First-principles data

HfSeTe, two-dimensional crystal, strained +3.6% along both in-plane axes by PET-OMat-S (machine-learned potential) => E_strained − E_unstrained 20.70 meV atom⁻¹, average in-plane stress σ_2D (+ tensile, − compressive) 2.012 N/m
tin dioxide (SnO2) in P6_3mc, No. 186, (0001)-plane biaxial strain: +3% by PBE+D3 => V/N 13.3 Å³/atom; vs experimental value: unstrained SnO2 (P42/mnm): volume = 11.92 Å³/atom (diffraction)
Mo2SeTe3 in P3m1, No. 156, +2% [11-20] uniaxial strain by LDA (remark: without LO-TO splitting) => highest-frequency Γ mode without LO–TO splitting 315 cm⁻¹
CdCl2-type cobalt chloride in R-3m, No. 166 by GGA-PBEsol => largest on-site spin moment 2.440 μ_B; vs experimental value: ordered moment = 3.1 μB (rhombohedral, for Co, neutron diffraction)
indium(I) chloride (InCl) in I4/mmm, No. 139 by r2SCAN+rVV10 => effective mass of electrons 0.48 m₀
K2TlIn in F-43m, No. 216, -1.6% [110] uniaxial strain by GGA-PBE => V/N 34.3 Å³/atom
ilmenite-type MgSnO3 in R-3 by GGA-PBEsol => m_h* (harmonic average over directions) 1.803 m₀
L10 NiFe, uniaxial [001] strain of +1.6%, laterally clamped by SevenNet-0 (machine-learned potential) => frequency of the lowest Γ-point optical mode (negative values denote imaginary frequencies) 164.8 cm⁻¹
GaBAsSb in R3m, No. 160 by GGA-PBE => theoretical band-gap energy 0.00 eV
InTe in P63/mmc, +1.6% uniaxial strain along [11-20], other dimensions held by CHGNet 0.3.0+D3(BJ) (machine-learned potential) (remark: without LO-TO splitting) => highest-frequency Γ mode without LO–TO splitting 177 cm⁻¹
H2TeO3 in P1, No. 1, at p = 10 GPa by AM05 => theoretical minimum direct energy gap 3.466 eV
rock-salt LaTe in Fm-3m by GGA-PBEsol => V/N 32.6 Å³/atom; vs experimental value: volume = 33.32 Å³/atom (diffraction)